First-principles data

formula  space group  system  experimental value  theory  remark  result
MnMgGe  P4/nmm  -2.25% axial strain along [001] at fixed cross-section  -  WC  -  net magnetization 0.65 μB per atom
GeSi3C3Sn  Pm  at 10 GPa  -  r2SCAN meta-GGA  -  DOS within ~0.2 eV of E_F 0.090 states/eV per atom
InSbSeTe2  -  two-dimensional (2D) nanosheet, +6% in-plane biaxial strain  -  PET-MAD-S 1.6+D3(BJ) (machine-learned potential)  -  strain energy E_s 54.75 meV atom⁻¹; mean normal membrane stress (tension positive) 4.238 N/m
MoSb  P63/mmc  -  -  r2SCAN meta-GGA  -  volume 21.4 Å³ per atom
Fe4Ni3  C2/m  -  -  PET-OMat-S (machine-learned potential)  -  frequency of the lowest Γ-point optical mode (negative values denote imaginary frequencies) -61.25 cm⁻¹
W5S6Se4  Cm  -  -  PBE+D3(BJ)  -  formation energy per atom -0.79 eV per atom
enargite Cu3AsS4  -  -  a = 7.426, b = 6.452, c = 6.163 Å (diffraction, on the paper's own axes), density = 4.45 g/cm³ (enargite)  DFT (PBE)  -  unit-cell parameter a 7.471 Å; lattice constant b 6.478 Å; c 6.188 Å; mass per unit volume 4.367 g/cm³; average nearest-neighbor distance ⟨d_NN⟩ 2.288 Å; shortest As–neighbor distance in the first coordination shell 2.284 Å
NaCl-type SnSb  -  -  -  PET-OMat-S (machine-learned potential)  -  G_Hill 25.29 GPa; VRH-averaged elastic modulus E 64.56 GPa; second-order elastic constant C11 123.9 GPa; second-order elastic constant C12 10.25 GPa; second-order elastic constant C44 13.67 GPa; polycrystalline Poisson's ratio ν (Hill average) 0.277
RuMnO4  Cmmm  -  -  DFT (PBEsol)  doubtful  computed band-gap energy 0.00 eV
V2Nb3CN4  R-3m  -  -  PET-OMat-S (machine-learned potential)  -  volume 10.2 Å³ per atom
ordered Ga0.5In1.5O3  Cm  -  -  DFT (PBEsol)  -  computed band-gap energy 0.90 eV
PbSrAsBr  Pmm2  -  -  PET-OMat-S+D3(BJ) (machine-learned potential)  -  volume 42.5 Å³ per atom
ScLaO3  P3m1  lattice parameters set to LaYO3 values  unstrained ScLaO3 (Pnma): static permittivity = 30 (298 K)  DFT (PBE)  -  ε_s 29.7
HgSiO3  C2/m  -  -  MACE-MPA-0+D3(BJ) (machine-learned potential)  -  frequency of the lowest Γ-point optical mode (negative values denote imaginary frequencies) 33.67 cm⁻¹
TaC  P63mc  relaxed from P63mc polymorph 2  TaC (Fm-3m): volume = 11.04 Å³/atom (diffraction)  DFT (PBEsol)  -  volume 13.7 Å³ per atom
NiAgRu6  P-6m2  -  -  MACE-MPA-0 (machine-learned potential)  -  formation energy per atom 0.34 eV per atom
K4OI2  I4/mmm  -  -  HSE06@PBE  -  computed band-gap energy 2.72 eV
NiSi  Pmmn  +1.2% (010) biaxial strain  NiSi (Pnma): highest zone-centre phonon = 398 cm⁻¹ (film, Raman scattering at room temperature)  SevenNet-0 (machine-learned potential)  doubtful: it relaxed to a cell whose proportions differ from the given one's by over 8%; without LO-TO splitting  top zone-centre optical mode 408 cm⁻¹
Si2N2O  Cmc21  -3% biaxial strain in the (001) plane  -  PET-OMat-S (machine-learned potential)  -  strain energy E_s 19.86 meV atom⁻¹; mean in-plane stress σ_∥ (positive = tensile) -8.287 GPa
beta-tridymite SiO2  -  -  SiO2 (P42/mnm): optical gap = 8.75 eV (single crystal, 290 K, optical absorption threshold)  mBJ  -  computed minimum direct energy gap 8.606 eV
Ni4SiGe  P-6m2  -  -  DFT (PBE)  -  DOS within ~0.2 eV of E_F 0.582 states/eV per atom
monoclinic HfO2  P21/c  -1.5% biaxial strain in the (010) plane  unstrained HfO2 (P21/c): volume = 11.53 Å³/atom (diffraction)  PET-MAD-S 1.6 (machine-learned potential)  -  volume 11.4 Å³ per atom
MoMnS3  P21/m  lattice parameters set to TiMoS3 values  -  HSE06 hybrid DFT  -  net magnetization 0.78 μB per atom
Au  Fm-3m  -  bulk modulus = 167 GPa  r2SCAN meta-GGA  -  bulk modulus B_0 156 GPa
baddeleyite-type TiO2  P21/c  -1% biaxial strain in the (010) plane  unstrained TiO2 (tetragonal): band gap = 3.05 eV  r2SCAN meta-GGA  -  computed band-gap energy 2.55 eV
Ta3Nb2Ru5  P4/mmm  -3% biaxial strain in the (110) plane  -  DFT (PBEsol)  -  unit-cell parameter a 3.038 Å; c 16.45 Å; mass per unit volume 13.53 g/cm³; average nearest-neighbor distance ⟨d_NN⟩ 2.625 Å; shortest Ru–neighbor distance in the first coordination shell 2.598 Å; distance from Ru to its farthest first-shell neighbor 3.169 Å
TlGaSeTe  P42/mcm  -  -  MACE-MPA-0 (machine-learned potential)  -  formation energy per atom -0.48 eV per atom
Zn3SiGe2N6  C2/m  -  -  r2SCAN meta-GGA  -  volume 9.2 Å³ per atom
HfSrSe3  Pm-3m  -  -  LAK  -  bulk modulus B_0 67 GPa
perovskite CdCsF3  -  -0.8% (001) biaxial strain  -  PW91  -  CBM effective mass 0.41 m0
BiAlPd2Mn4  Cm  -  -  revPBE  not the ground state  volume 16.9 Å³ per atom
LiICl2  R-3m  -  -  DFT-LDA  doubtful  frequency of the lowest Γ-point optical mode (negative values denote imaginary frequencies) -146.1 cm⁻¹